Task: estimate the WC result for Co4Mo2NbHfSi4 (No. 6) (remark: doubtful: it includes the strain energy of another functional's geometry).
Answer: formation energy per atom -0.7 eV atom⁻¹

Q: What does PBE give for AlTaO4 (I41md)?
A: The formation energy per atom is -2.9 eV atom⁻¹.

Q: What does PET-OMAD-S (machine-learned potential) give for MgSiP2 (magnesium silicon phosphide) (No. 33)?
A: The formation energy per atom is -0.4 eV atom⁻¹.

Task: estimate the PET-OMAD-S (machine-learned potential) result for In7AlP3As2Sb3 (No. 6).
Answer: formation energy per atom -0.1 eV atom⁻¹

Q: What does PBEsol give for SnMg4SiO8 (No. 216)?
A: The formation energy per atom is -2.5 eV atom⁻¹.

Task: estimate the SevenNet-0 (machine-learned potential) result for Pt3PdGeSi3 (Pm).
Answer: formation energy per atom -0.6 eV atom⁻¹

Task: estimate the SevenNet-0 (machine-learned potential) result for ilmenite-type lithium niobate (No. 148).
Answer: formation energy per atom -2.5 eV atom⁻¹
As measured, LiNbO3 (rhombohedral, R3c) has a formation enthalpy of -1342 kJ/mol, or -2.782 eV/atom (powder, 298 K, oxide melt solution calorimetry with thermochemical cycle).

Task: estimate the SevenNet-0 (machine-learned potential) result for Al3GaN4 (No. 166).
Answer: formation energy per atom -1.0 eV atom⁻¹

Q: What does PBEsol give for Zr2HfN3 (No. 164)?
A: The formation energy per atom is -2.0 eV atom⁻¹.

Q: What does PBEsol give for MnTiSi2 (No. 31)?
A: The formation energy per atom is -0.6 eV atom⁻¹.

Q: What does r²SCAN give for AlInO3 (No. 155) (remark: doubtful: it includes the strain energy of another functional's geometry)?
A: The formation energy per atom is -2.4 eV atom⁻¹.

Q: What does r²SCAN give for CsMgBr3 (R-3m)?
A: The formation energy per atom is -2.0 eV atom⁻¹.

Task: estimate the r²SCAN+rVV10 result for a 2D sheet of Bi4Sb2STe8 (No. 12) (1 monolayer).
Answer: formation energy per atom -0.2 eV atom⁻¹

Q: What does revPBE give for rock-salt vanadium carbide (remark: doubtful: it includes the strain energy of another functional's geometry)?
A: The formation energy per atom is -0.5 eV atom⁻¹.
When it is measured, the formation enthalpy is -100.9 kJ/mol (298 K).

Q: What does PBE give for MoWSi4 (No. 65)?
A: The formation energy per atom is -0.4 eV atom⁻¹.

Task: estimate the LDA result for NiAs-type CuSn.
Answer: formation energy per atom -0.1 eV atom⁻¹